Within PET-OMat-S (machine-learned potential), Pb6 S5 Se1 (C2/m, no. 12) (ε_biax = +1.5% in the (010) plane) is found to have a cell volume per atom of 28 Å3/atom.
Hf2 K1 La1 O6 (Amm2, no. 38) was studied in GGA-PBEsol (remark: doubtful), where its cell volume per atom equals 14 Å3/atom.
Within GGA-PBEsol, Fe2 Mn3 Ni1 (Pmm2, no. 25) (remark: doubtful) is found to have a cell volume per atom of 10 Å3/atom.
W2O5 (Cmmm) (-0.5% biaxial strain in the (001) plane) was studied in rev-vdW-DF2, where its cell volume per atom equals 13 Å3/atom.
C5 Nb3 Ta2 (C2/m, no. 12) was studied in MACE-MPA-0 (machine-learned potential), where its cell volume per atom equals 11 Å3/atom.
Within SevenNet-l3i5 (machine-learned potential), GaCuInO4 (R3m) (at 7.5 GPa) is found to have a cell volume per atom of 11 Å3/atom.
B2 NiMn was studied in GGA-PBEsol, where its cell volume per atom equals 12 Å3/atom. Experiment gives NiMn (Pm-3m) a volume of 13.23 Å³/atom (diffraction).
Within vdW-DF2, Au1 La1 (Cmcm, no. 63) (ε_biax = +1% in the (001) plane) is found to have a cell volume per atom of 30 Å3/atom.
TlPbI2Br (P4/mmm) was studied in GGA-PBEsol, where its cell volume per atom equals 45 Å3/atom.
Within PET-OMat-S (machine-learned potential), Ba1 Ru2 (P6/mmm, no. 191) is found to have a cell volume per atom of 26 Å3/atom.
Sb2S2Te (I41md) was studied in DFT-LDA (remark: doubtful: it relaxed to a cell whose proportions differ from the given one's by over 8%), where its cell volume per atom equals 28 Å3/atom.
Within PET-OMat-S (machine-learned potential), Br4 Na2 Zn1 (Pnma, no. 62) (ε_biax = +1.6% in the (001) plane) is found to have a cell volume per atom of 32 Å3/atom. Experiment gives unstrained Br4 Na2 Zn1 (Pnma) a volume of 29.81 Å³/atom (diffraction).
Within GFN1-xTB (tight binding), Ti3GeO8 (Cmmm) (-2.4% biaxial strain in the (010) plane) is found to have a cell volume per atom of 9 Å3/atom.
O7 Sc1 Si2 Y1 (C2/c, no. 15) (C2 configuration, 33% heteroatomic pairs) was studied in GGA-PBEsol, where its cell volume per atom equals 12 Å3/atom.
Within LDA+U+SOC, half-Heusler TiCoSb (P = 6 GPa) is found to have a cell volume per atom of 15 Å3/atom.
CdMnTe2 (R3m) was studied in GGA-PBE (remark: not the ground state), where its cell volume per atom equals 34 Å3/atom.
Fe6Ga2C (P4/mmm) (-1.2% biaxial strain in the (100) plane) was studied in GGA-PBEsol, where its cell volume per atom equals 11 Å3/atom.
Within PET-MAD-S 1.6 (machine-learned potential), Al4 As1 P3 (R3m, no. 160) is found to have a cell volume per atom of 21 Å3/atom.
Li1 Na1 O6 Ta2 (P4/mmm, no. 123) was studied in SevenNet-0 (machine-learned potential), where its cell volume per atom equals 13 Å3/atom.
As1 Cd1 K4 P1 (R3m, no. 160) was studied in optB86b-vdW, where its cell volume per atom equals 37 Å3/atom.
Within GGA-PBE, YLuO3 (R32) (+1% biaxial strain in the (11-20) plane) is found to have a cell volume per atom of 15 Å3/atom.
Within RPBE, Fe1 Mn1 Pd1 Pt1 (Pmm2, no. 25) (remark: not the ground state) is found to have a cell volume per atom of 15 Å3/atom.
Re1 S2 Se2 Ta1 (P-6m2, no. 187) was studied in PBE+D3(BJ), where its cell volume per atom equals 19 Å3/atom.
Cr1 K1 O2 (C2/m, no. 12) was studied in GGA-PBE, where its cell volume per atom equals 12 Å3/atom. Measurements on Cr1 K1 O2 (R-3m) find a volume of 11.97 Å³/atom (diffraction).
Within DFT-LDA, Ni3Cu3Sb2 (Pmm2) is found to have a cell volume per atom of 13 Å3/atom.
Within GGA-PBE, C5 In3 Rb1 (Amm2, no. 38) is found to have a cell volume per atom of 27 Å3/atom.
Within GGA-PBEsol, C2 Ge1 Si2 Sn1 (Imm2, no. 44) is found to have a cell volume per atom of 15 Å3/atom.
C1 Hf1 Ta1 (R3m, no. 160) was studied in RPBE, where its cell volume per atom equals 15 Å3/atom.
Fe4 Ni1 (R-3m, no. 166) was studied in EAM (force field), where its cell volume per atom equals 12 Å3/atom.
Within SevenNet-l3i5 (machine-learned potential), Fe1 Nb1 O6 Pb2 (P4/mmm, no. 123) is found to have a cell volume per atom of 13 Å3/atom.
Within PET-MAD-S 1.6 (machine-learned potential), Al4 P1 Sb3 (Pmm2, no. 25) is found to have a cell volume per atom of 27 Å3/atom.
C6 Ge1 Si5 (P31m, no. 157) was studied in PET-OMAD-S+D3(BJ) (machine-learned potential), where its cell volume per atom equals 10 Å3/atom.